{"compound": "C54 TiSi₂", "measured": "volume 14.14 Å³/atom (diffraction)", "method": "DFT-PBEsol", "atomic volume [Å^3/atom]": 14}
{"compound": "Ag2Ga2Se3S", "space_group": "C2", "method": "DFT-PBEsol", "atomic volume [Å^3/atom]": 23}
{"compound": "FeCuCo2Mn2Ni2", "space_group": "P4mm", "method": "DFT-r2SCAN", "atomic volume [Å^3/atom]": 12}
{"compound": "SnGe₂S₃", "space_group": "No. 156", "method": "DFT-PBEsol", "atomic volume [Å^3/atom]": 21}
{"compound": "HfZrN₂Cl₂", "space_group": "No. 12", "method": "PET-OMat-S+D3(BJ) (machine-learned potential)", "atomic volume [Å^3/atom]": 17}
{"compound": "TiTaGeSi3", "space_group": "C2", "method": "DFT-PBEsol", "atomic volume [Å^3/atom]": 14}
{"compound": "CdI2-type PdTe₂", "measured": "volume 23.90 Å³/atom (113 K, diffraction)", "method": "DFT-PBE", "atomic volume [Å^3/atom]": 26}
{"compound": "diamond (C)", "measured": "volume 5.67 Å³/atom (293 K, diffraction)", "method": "DFT-PBEsol", "atomic volume [Å^3/atom]": 6}
{"compound": "LaNi₂Ge₂", "space_group": "No. 139", "method": "DFT-PBEsol", "atomic volume [Å^3/atom]": 17}
{"compound": "zincblende AlN", "measured": "AlN (P63mc): volume 10.43 Å³/atom (diffraction)", "method": "r2SCAN+D4", "atomic volume [Å^3/atom]": 10}
{"compound": "NdPt₃", "space_group": "No. 221", "measured": "volume 16.72 Å³/atom (diffraction)", "method": "DFT-PBEsol", "atomic volume [Å^3/atom]": 17}
{"compound": "Si₃Ge₃N₈", "space_group": "No. 5", "method": "SevenNet-0 (machine-learned potential)", "atomic volume [Å^3/atom]": 11}
{"compound": "Ti₂SnGeO₈", "space_group": "No. 71", "method": "rigid-ion Morse (force field)", "atomic volume [Å^3/atom]": 11}
{"compound": "TaSnS₄", "space_group": "No. 10", "method": "PBE+D3(BJ)", "atomic volume [Å^3/atom]": 21}
{"compound": "Sn2SiGe3N8", "space_group": "Pm", "method": "DFT-PBEsol", "atomic volume [Å^3/atom]": 13}
{"compound": "BaCaTiNbO₆", "space_group": "No. 99", "method": "MACE-MPA-0 (machine-learned potential)", "atomic volume [Å^3/atom]": 13}